Computed values

Crystal; Symmetry; Method; Remark; net magnetization [Bohr magnetons per atom]; observed
α-gadolinium; -; DFT (LDA); in its own antiferromagnetic order; 0.00; saturation moment per atom = 7.63 μB (low-temperature saturation magnetization)
Mn2SiO4; Pnma; DFT-PBE; in its own antiferromagnetic order; 0.00; -
spinel CdCr2O4; Fd-3m; r²SCAN+D3; in its own antiferromagnetic order; 0.00; -
Pd3Gd; Pm-3m; PBE+D3; in its own antiferromagnetic order; 0.00; saturation moment per atom = 1.75 μB (cubic AuCu3 type, 1.8 K, isothermal magnetisation)
trichromium silicide (Cr3Si); Pm-3n; vdW-DF-cx; -; 0.00; -
hcp Tm; P63/mmc; r²SCAN0; 4f moments left out; 0.70; saturation moment per atom = 7.14 μB (low-temperature saturation magnetization)
V6BaO11; P6_3/mmc; DFT-r2SCAN; -; 0.56; -
uranium trisilicide (USi3); Pm-3m; revPBE; -; 0.00; -
pyrite cobalt disulfide; -; r²SCAN+D4; -; 0.33; saturation moment per atom = 0.293 μB (pyrite)
LaOs4Sb12; Im-3; DFT-HSE06; -; 0.04; -
braunite (Mn7SiO12); -; DFT-PBE; in its own antiferromagnetic order; 0.00; -
molybdenum diiodide (MoI2); Cmce; vdW-DF2; -; 0.00; -
In3Gd; Pm-3m; PBE+D3; in its own antiferromagnetic order; 0.00; -
dicobalt boride (Co2B); I4/mcm; rVV10; -; 0.66; saturation moment per atom = 0.507 μB (printed per 3d atom)
A15 Nb3Ge; Pm-3n; rVV10; -; 0.00; -
Ta; Im-3m; vdW-DF2; -; 0.00; -
L21 GaMnNi2; -; revPBE+D3; -; 1.01; saturation moment per atom = 1.04 μB
FeB-type manganese monoboride; Pnma; LAK; -; 1.19; saturation moment per atom = 0.9153 μB (polycrystal, 96.2% dense, 5 K, SQUID magnetometry)
MgZn2-type Mn2Hf; -; SCAN; -; 0.06; -
Th3P4-type Nd3Te4; -; vdW-DF3-opt2; 4f moments left out; 0.00; -
Gd2CuO4; I4/mmm; HSE06+D3; in its own antiferromagnetic order; 0.00; -
Fe7C3; Pnma; rVV10; -; 1.17; -
Cu2MnAl Heusler alloy; Fm-3m; DFT-PBE; -; 0.88; saturation moment per atom = 1.03 μB (L2_1)
C14 Laves phase Cr2Ti; -; optB88-vdW; -; 0.00; -
L21 MnCo2Ge; -; HSE06+D3; -; 1.33; saturation moment per atom = 1.25 μB (polycrystal, 4.2 K, magnetisation at 70 kOe)
tetragonal cerium vanadate; I4_1/amd; RPBE; -; 0.17; -
rhombohedral chromium tribromide; -; DFT-HSE06; -; 0.75; saturation moment per atom = 0.769 μB (rhombohedral layered, single crystal, 2 K, SQUID magnetometry)
AlB2-type manganese diboride; P6/mmm; r²SCAN+rVV10; in its own antiferromagnetic order; 0.00; saturation moment per atom = 0.19 μB (per Mn atom, corrected for Mn3B4 impurity)
ytterbium titanate (Yb2Ti2O7); Fd-3m; DFT-PBE; -; 0.18; -
Heusler MnRu2Si; Fm-3m; PBE+D3; in its own antiferromagnetic order; 0.00; -
Mn4Nb2O9; P-3c1; r²SCAN+D3; "D3 may have made this false; in its own antiferromagnetic order"; 0.00; -
CaC2-type potassium superoxide; -; DFT-PBEsol; -; 0.33; -